According to DFT-PBE, WTa (#10) has a formation energy from the elements of -0.04 eV/atom. At the DFT-PBE level, L10 FeNi (-1% biaxial strain parallel to (001)) shows a mean atomic volume of 11.3 Å³/atom. In experiments on unstrained FeNi (P4/mmm), the volume is 11.49 Å³/atom (diffraction). According to vdW-DF-C09, SbTaS2Se2 (#187) (uniaxially strained by -0.5% along [11-20]) has a mean density of states in a window of roughly ±0.2 eV centred on E_F of 0.602 states/eV per atom. At the HSE06@PBE level, ZnCdSe2 (#160) shows a theoretical band gap E_g of 1.58 eV. Experimentally, ZnCdSe2 (alloy, F-43m) has a band gap of 2.1 eV (experimental value quoted from Adachi's 2009 compilation). At the PET-OMAD-S (machine-learned potential) level, zircon-type lutetium orthophosphate (#141) (remark: without LO-TO splitting) shows a highest-frequency Γ mode without LO–TO splitting of 1015 cm⁻¹. As measured, it has a highest zone-centre phonon of 1069 cm⁻¹ (single crystal, polarized micro-Raman at room temperature). According to PW91, B2 HgMn has a mean density of states in a window of roughly ±0.4 eV centred on E_F of 0.616 states/eV per atom and a maximum site-projected spin moment of 3.756 μB. Measurements on it find an ordered moment of 3.7 μB (powder, for Mn, neutron diffraction). According to DFT (LDA), C15 Zn2Zr has a mean density of states in a window of roughly ±0.2 eV centred on E_F of 1.232 states/eV per atom. At the DFT (LDA) level, monoclinic HfO2 (P21/c) (+1% biaxial strain in the (010) plane, other dimensions held) shows an average electron effective mass of 1.47 mₑ. According to DFT-PBEsol, AlGa2InO6 (#146) ([0001], [11-20] shear strain component = +3.38%) has an E_strained − E_unstrained of 2.849 meV atom⁻¹ and a shearing stress of 2.614 GPa. At the DFT-PBEsol level, In2Ca (#194) (+1% biaxial strain parallel to (10-10)) shows a mean atomic volume of 26.6 Å³/atom. At the DFT (r2SCAN) level, calcite-type ferrous carbonate (-2% biaxial strain parallel to (11-20)) shows a total magnetic moment per atom of 0.80 μB per atom. At the DFT (LDA) level, a 2D slab of lead monoxide (PbO) shows a valence band maximum below the vacuum level of 4.96 eV. According to HSEsol, orthorhombic barium titanium oxide (+3.6% biaxial strain parallel to (001)) has a theoretical band gap E_g of 3.47 eV. In experiments on unstrained BaTiO3 (tetragonal, P4mm), the band gap is 3.2 eV (approximate). According to DFT-PBEsol, Sc4ZnMgO8 (#216) (uniaxially strained by +2.4% along [001]) has a hole effective mass m_h* harmonically averaged over directions of 1.126 mₑ, an E_strained − E_unstrained of 3.197 meV atom⁻¹ and a uniaxial stress σ (positive in tension) of 3.856 GPa. According to DFT-PBE, MoW3O12 (#75) (+1.5% biaxial strain parallel to (001)) (remark: without LO-TO splitting) has a highest-frequency Γ mode without LO–TO splitting of 1021 cm⁻¹. According to r2SCAN+rVV10, W4S7Se (#156) (+1.6% biaxial strain parallel to (0001)) has a theoretical band gap E_g of 0.56 eV. According to DFT-PBEsol, Zn3CaO4 (#38) (remark: without LO-TO splitting) has a highest-frequency Γ mode without LO–TO splitting of 585 cm⁻¹. According to DFT-PBEsol, BaTaO3 (Pm-3m) has a mean atomic volume of 13.5 Å³/atom. At the SevenNet-0 (machine-learned potential) level, Zn2Sn3O8 (P63mc) (-3% biaxial strain in the (0001) plane) shows a mean atomic volume of 12.4 Å³/atom. At the DFT-PBEsol level, NaInTe2 (I4/mcm) shows a formation energy from the elements of -0.56 eV/atom. According to PET-MAD-S 1.6 (machine-learned potential), NaAgF2 (#166) has a mean atomic volume of 13.3 Å³/atom. At the PBE+U level, CoNa5O4 (#31) shows a formation energy from the elements of -1.54 eV/atom. According to GFN1-xTB (tight binding), GeSi2N4 (#6) (at p = 15 GPa) has a theoretical band gap E_g of 3.45 eV. At the DFT-PBE level, MgHfSb2 (R-3m) (on the lattice of MgHfBi2) shows a mean density of states in a window of roughly ±0.2 eV centred on E_F of 0.317 states/eV per atom and a Fermi-surface average of v_F of 5.383 10⁵ m/s. At the SevenNet-l3i5 (machine-learned potential) level, rhombohedral BiFeO3 (R3c) (at 2.5 GPa) (remark: without LO-TO splitting) shows a highest-frequency Γ mode without LO–TO splitting of 459 cm⁻¹. Experimentally, BiFeO3 (R3c) at ambient pressure has a highest zone-centre phonon of 598.84 cm⁻¹ (E mode, highest Raman-active mode). According to PET-MAD-S 1.6 (machine-learned potential), hcp metallic lithium (#194) (uniaxially strained by +1% along [11-20]) has a lowest ω_opt(Γ) (< 0 if imaginary) of 127.8 cm⁻¹. At the DFT (r2SCAN) level, ZnMg3O4 (#65) shows a formation energy from the elements of -2.61 eV/atom. According to DFT-PBEsol, PbMgS2 (#123) has a formation energy from the elements of -0.87 eV/atom. According to DFT-PBEsol, Ti3GeO8 (Pm) (+1% uniaxial strain along [010]) has a theoretical minimum direct energy gap of 2.955 eV. According to DFT (r2SCAN), BST 50/50 (BaSrTi2O6) (#123) ([110], [001] shear strain component = +4.5%) has a mean nearest-neighbor separation of 2.096 Å, a shortest O nearest-neighbour distance of 1.915 Å and a longest O–X distance (X = first-shell neighbor) of 2.043 Å. According to GW (G0W0@PBE), Sr2OSe (#166) (with the lattice vectors of Sr2OTe) has a theoretical band gap E_g of 3.01 eV. According to DFT-PBE, MoGeSi (Cmcm) (+2% biaxial strain in the (010) plane) has a theoretical band gap E_g of 0.00 eV.